DFT results

B2 MgAg, +3% uniaxial strain parallel to [110] by r²SCAN (remark: without LO-TO splitting) -> highest-frequency Γ mode without LO–TO splitting 211 cm^-1
2H-silver cobalt oxide, biaxial ε$_{∥}$ = +1.5%, (0001) plane by GGA-PBEsol (remark: without LO-TO splitting) -> highest-frequency Γ mode without LO–TO splitting 643 cm^-1
W$_{3}$TaO$_{8}$ (space group #10) by GGA-PBE (remark: without LO-TO splitting) -> highest-frequency Γ mode without LO–TO splitting 683 cm^-1
defect chalcopyrite zinc indium telluride, at 3 gigapascals by PET-OMat-S (machine-learned potential) (remark: without LO-TO splitting) -> highest-frequency Γ mode without LO–TO splitting 189 cm^-1 [experimental value: ZnIn2Te4 (I-4) at ambient pressure: highest zone-centre phonon 171 cm⁻¹ (far-infrared reflectivity)]
LiAg$_{2}$Al (space group #123), biaxial ε$_{∥}$ = +1%, (001) plane by BLYP (remark: without LO-TO splitting) -> highest-frequency Γ mode without LO–TO splitting 307 cm^-1
Sn$_{3}$CGe$_{2}$ (space group #156) by DFT-LDA (remark: without LO-TO splitting) -> highest-frequency Γ mode without LO–TO splitting 546 cm^-1
In3GaSe3S (space group P3m1), -1.5% biaxial strain in the (0001) plane by PET-OMat-S+D3(BJ) (machine-learned potential) (remark: without LO-TO splitting) -> highest-frequency Γ mode without LO–TO splitting 281 cm^-1
zinc-blende HgSe (space group F-43m), at 1 GPa by GGA-PBE (remark: without LO-TO splitting) -> highest-frequency Γ mode without LO–TO splitting 118 cm^-1 [experimental value: HgSe (F-43m) at ambient pressure: highest zone-centre phonon 133 cm⁻¹ (90 K, Raman scattering)]
B$_{2}$NP (space group #187) by rev-vdW-DF2 (remark: without LO-TO splitting) -> highest-frequency Γ mode without LO–TO splitting 1331 cm^-1
Hf$_{3}$ZrN$_{2}$ (space group #38) by SevenNet-l3i5 (machine-learned potential) (remark: without LO-TO splitting) -> highest-frequency Γ mode without LO–TO splitting 468 cm^-1
Sr2CdAlBi4 (space group I-4m2) by PET-OMAD-S (machine-learned potential) (remark: without LO-TO splitting) -> highest-frequency Γ mode without LO–TO splitting 207 cm^-1
HfZrNb$_{2}$Si$_{4}$ (space group #25) by MACE-MPA-0 (machine-learned potential) (remark: without LO-TO splitting) -> highest-frequency Γ mode without LO–TO splitting 367 cm^-1
HfTiSe4, sheet, on the lattice of HfZrSe4 by GGA-PBEsol (remark: without LO-TO splitting) -> highest-frequency Γ mode without LO–TO splitting 251 cm^-1
B19′ NiTi, -4.5% equibiaxial strain in (010), other strain components zero by PET-MAD-S 1.6 (machine-learned potential) (remark: without LO-TO splitting) -> highest-frequency Γ mode without LO–TO splitting 304 cm^-1
L10 FePd (space group P4/mmm), at 5 GPa by PET-OMat-S (machine-learned potential) (remark: without LO-TO splitting) -> highest-frequency Γ mode without LO–TO splitting 264 cm^-1
In2AlAs2Sb (space group P3m1) by DFT-LDA (remark: without LO-TO splitting) -> highest-frequency Γ mode without LO–TO splitting 312 cm^-1
NbS$_{2}$ (niobium disulphide), sheet by GGA-PBE (remark: without LO-TO splitting) -> highest-frequency Γ mode without LO–TO splitting 379 cm^-1
InAlPSb (space group Pmm2), -3% uniaxial strain along [001] by PET-OMAD-S+D3(BJ) (machine-learned potential) (remark: without LO-TO splitting) -> highest-frequency Γ mode without LO–TO splitting 396 cm^-1
Bi$_{2}$RuAlO$_{6}$ (space group #123) by CHGNet 0.3.0 (machine-learned potential) (remark: without LO-TO splitting) -> highest-frequency Γ mode without LO–TO splitting 761 cm^-1
MgZn3S2Se2 (space group P3m1), -1.5% uniaxial strain along [0001] by GGA-PBE (remark: without LO-TO splitting) -> highest-frequency Γ mode without LO–TO splitting 370 cm^-1
Cd$_{2}$SSe (space group #156) by DFT-LDA (remark: without LO-TO splitting) -> highest-frequency Γ mode without LO–TO splitting 280 cm^-1
Pb$_{6}$SSe$_{3}$Te$_{2}$ (space group #156) by GGA-PBEsol (remark: without LO-TO splitting) -> highest-frequency Γ mode without LO–TO splitting 195 cm^-1
MgZn2Se3 (space group Imm2) by DFT-LDA (remark: without LO-TO splitting) -> highest-frequency Γ mode without LO–TO splitting 302 cm^-1
SnSi$_{3}$ (space group #156), keeping the GeSi$_{3}$ lattice by GFN1-xTB (tight binding) (remark: without LO-TO splitting) -> highest-frequency Γ mode without LO–TO splitting 503 cm^-1